DFT results

r2SCAN+rVV10 run on cadmium tin oxide (CdSn3O4) (No. 99) finished: computed direct gap E_g,dir = 1.390 eV
DFT (LDA) run on sodium ferrite (No. 166), uniaxially strained by +1.6% along [0001] finished: volume per atom = 9.0 Å3/atom [lab value: unstrained NaFeO2 (Pna21): volume = 13.60 Å³/atom (diffraction)]
DFT-PBEsol run on YNbO4 (P-4m2), at 20 GPa (remark: doubtful) finished: m_e* = 0.55 m_0
hybrid DFT (HSE06) run on ordered Ga0.5Al0.5N (No. 156), in the unit cell of InAlN2 finished: computed E_g = 2.50 eV
DFT-PBE run on ordered PbS0.25Se0.75 (No. 47) finished: shear modulus (VRH average) = 27.91 GPa, aggregate Young's modulus Y (VRH) = 70.22 GPa
DFT-PBEsol run on sodium silver oxide (NaAgO4) (No. 10) finished: D_calc = 4.451 g cm⁻³, nearest-neighbor distance averaged over all atoms = 1.666 Å, unit-cell parameter a = 4.065 Å, b-axis lattice constant = 3.499 Å, c = 5.112 Å, angle β between the conventional lattice vectors a and c = 90.20 deg
PET-OMat-S (machine-learned potential) run on W2MoO9 (Cmmm) finished: volume per atom = 15.5 Å3/atom
MACE-MPA-0 (machine-learned potential) run on cadmium sodium oxide (CdNaO2) (No. 123) finished: shear modulus (VRH average) = 30.25 GPa, aggregate Young's modulus Y (VRH) = 80.26 GPa, second-order elastic constant C11 = 118.1 GPa, second-order elastic constant C12 = 74.72 GPa, second-order elastic constant C13 = 35.17 GPa, second-order elastic constant C33 = 168.1 GPa